1. MgIn2SnP4 (I-42m): r²SCAN+rVV10 density 4.10 g/cm^3, energy relative to competing phases 0 meV/atom, E_coh per atom 3.47 eV/atom
2. (100) body-centered tetragonal NbO₂ surface (I4₁/a, no. 88): r²SCAN+rVV10 work function φ 3.91 eV
3. Ba2VN3 (Cmce): DFT (r2SCAN) formation energy per atom -1.30 eV/atom
4. AlY (Cmcm, no. 63): DFT (r2SCAN) formation energy per atom -0.47 eV/atom
5. ZrSc₃N₃ (Cm, no. 8), spin-orbit: if heavy: anisotropic Eliashberg theory in r²SCAN superconducting transition temperature from anisotropic Eliashberg theory in r2SCAN, including any correction for spin-orbit coupling 5.3 K
6. BaSrMg2Zn2P4 (P21/m): r²SCAN+rVV10 calculated bandgap 1.12 eV
7. (101) IrScS₃ surface (Pnma, no. 62): DFT (r2SCAN) (remark: perhaps lowered by a distortion) γ_surf 0.84 J/m²
8. (001) CdLiBS₃ surface (Cc, no. 9): r²SCAN+rVV10 γ_surf 0.37 J/m²
9. Zr3NiAl2N (Fd-3m): DFT (PBEsol) formation energy per atom -1.04 eV/atom
10. CrB-type VB: DFT (r2SCAN) volume per atom 9.0 Å3/atom [experiment: volume 9.16 Å³/atom (295 K, diffraction)]
11. Th₄C₃Sb (R3̄m, no. 166): DFT (r2SCAN) formation energy per atom -0.58 eV/atom
12. GaTeCl (Pbca, no. 61): HSE06+D3 calculated Eg (direct) 3.46 eV, density 4.56 g/cm^3, energy relative to competing phases 20 meV/atom [experiment: GaTeCl (phase not stated): density 4.17 g/cm³]
13. (001) SrLiO surface (P4/nmm, no. 129): DFT (r2SCAN) γ_surf 0.59 J/m²
14. Ac2O3 (P-3m1): DFT (r2SCAN) ε∞ 4.19, lowest zone-centre optical mode frequency 80 cm-1, top of the phonon spectrum at Γ with the LO–TO correction applied 520 cm-1
15. GaIn₃LiP₃TeS (Imm2, no. 44): r²SCAN+rVV10 modulus of elasticity in shear 25 GPa, E-modulus 65 GPa
16. orthorhombic NdBO₃: DFT (r2SCAN) (remark: 4f moments left out) magnetic moment 0.00 μ_B/atom
17. alpha-SnSe: DFT (r2SCAN) volume per atom 28.1 Å3/atom [experiment: SnSe (Fm-3m): volume 27.27 Å³/atom (diffraction)]
18. SnRa₃O (Pm3̄m, no. 221), temperature: 300, bands: hse06, doping: 20: Boltzmann transport with scattering in proportion to the density of states (r²SCAN's bands fitted to HSE06's, with spin-orbit coupling) thermoelectric power for 10²⁰ electrons/cm³ at 300 K assuming a relaxation time inversely proportional to the density of states -22 μV K⁻¹, p-type Seebeck coefficient S (10²⁰ cm⁻³, 300 K, DOS-proportional scattering) 12 μV K⁻¹
19. Ga₂Li (Imma, no. 74): DFT (r2SCAN) modulus of elasticity in shear 23 GPa, E-modulus 60 GPa
20. BiRhTe (P213), temperature: 600, bands: hse06, doping: 19: Boltzmann transport with scattering in proportion to the density of states (r²SCAN's bands fitted to HSE06's, with spin-orbit coupling) Seebeck coefficient at 600 K and an electron concentration of 10¹⁹ cm⁻³ (scattering rate proportional to the DOS) 40 μV K⁻¹, S (p = 10¹⁹ cm⁻³, T = 600 K, 1/τ ∝ DOS) 242 μV K⁻¹
21. TlRuI3 (Pnma): r²SCAN+rVV10 magnetic moment 0.00 μ_B/atom
22. AlGa₃Mg₄ (I4/mcm, no. 140): DFT (r2SCAN) magnetic moment 0.00 μ_B/atom
23. thortveitite-type Sc₂Si₂O₇: DFT (r2SCAN) density 3.39 g/cm^3, energy relative to competing phases -31 meV/atom, E_coh per atom 6.83 eV/atom [experiment: density 3.39 g/cm³]
24. Mg2BeB3CN (P3m1): DFT (r2SCAN) modulus of elasticity in shear 138 GPa, E-modulus 332 GPa